Calculated properties

formula; symmetry; case; theory; remark; result; experiment
CaMg2Pt; Cmcm; -; PBE; -; average volume per atom 23.0 Å³/atom; -
SnBaTl2S4; Cc, no. 9; -; r²SCAN+rVV10; -; "crystal density 5.86 g cm⁻³; cohesive energy Ec 3.84 eV per atom"; -
Mo6CaSe2S6; R-3, no. 148; -; r²SCAN; -; average volume per atom 19.4 Å³/atom; -
selenium monosulfide; C2, no. 5; -; r²SCAN; -; net magnetization 0.00 μB/atom; -
LiB3CO3; C2, no. 5; -; r²SCAN; -; net magnetization 0.00 μB/atom; -
RuFeSr2O6; I4/m, no. 87; -; r²SCAN; -; "largest site-resolved magnetic moment 3.77 Bohr magnetons; magnetisation μ0M 0.00 T; ferromagnetic stabilization energy relative to the lowest competing magnetic order -90 meV per magnetic atom"; -
Hf3Fe4LuO12; Pc, no. 7; -; r²SCAN+U; -; "largest site-resolved magnetic moment 3.95 Bohr magnetons; magnetisation μ0M 0.00 T; ferromagnetic stabilization energy relative to the lowest competing magnetic order -50 meV per magnetic atom"; -
AgNaTe; Pnma, no. 62; -; DD-r²SCANH with spin-orbit coupling; -; offset of the lowest direct gap above the band gap computed with DD-r²SCANH 0.00 eV; -
Rh3PdSi4; R3; -; r²SCAN; -; "modulus of rigidity (G) 81 GPa; tensile modulus 217 GPa"; -
MnNiF4; P-42_1m, no. 113; -; HSE06; -; "calculated lowest direct bandgap 5.07 eV; crystal density 4.30 g cm⁻³"; -
CuPtNdGe2; P4/nmm, no. 129; -; PBE; -; "crystal density 9.67 g cm⁻³; D(EF) 0.32 per eV per atom"; -
TaTlB2O6; Cc, no. 9; -; r²SCAN; -; average volume per atom 13.7 Å³/atom; -
HgRhMn2; I4/mmm, no. 139; -; r²SCAN; -; "largest site-resolved magnetic moment 4.05 Bohr magnetons; magnetisation μ0M 0.00 T; absolute spin polarisation at the Fermi level 0.0 %; ferromagnetic stabilization energy relative to the lowest competing magnetic order -98 meV per magnetic atom"; -
AlNaK2As2; Ibam, no. 72; -; r²SCAN; -; E_f -0.73 eV per atom; -
Sc2CuO4; I4/mmm, no. 139; -; r²SCAN+rVV10; -; "crystal density 4.83 g cm⁻³; energy relative to competing phases 486 meV/atom; cohesive energy Ec 5.96 eV per atom"; -
vacancy-ordered double perovskite thallium zirconium chloride; Fm-3m, no. 225; -; HSE06; -; calculated E_gap 4.52 eV; -
LiMnO2; Cm; -; r²SCAN+U+rVV10; -; E_f -2.12 eV per atom; LiMnO2 (Pmmn): formation enthalpy = -839.4 kJ/mol (powder, 300 K)
ordered ZrI1.5Br1.5; P-62m, no. 189; non-spin-polarized; HSEsol; -; average volume per atom 37.9 Å³/atom; -
anti-Ruddlesden–Popper Bi2Ca4O; -; -; r²SCAN; -; "modulus of rigidity (G) 33.8 GPa; tensile modulus 83 GPa"; -
silicon dicarbodiimide; Pn-3m, no. 224; -; r²SCAN; -; net magnetization 0.00 μB/atom; -
FeMnF6; P2_1/c, no. 14; -; r²SCAN+U; -; crystal density 3.73 g cm⁻³; -
CrFeLiO4; Pmn2_1, no. 31; -; r²SCAN+U; -; E_f -1.96 eV per atom; -
Ta3TmO6; R32, no. 155; -; r²SCAN; 4f moments left out; net magnetization 0.00 μB/atom; -
Ga2IrLu; Cmcm, no. 63; -; r²SCAN; -; net magnetization 0.00 μB/atom; -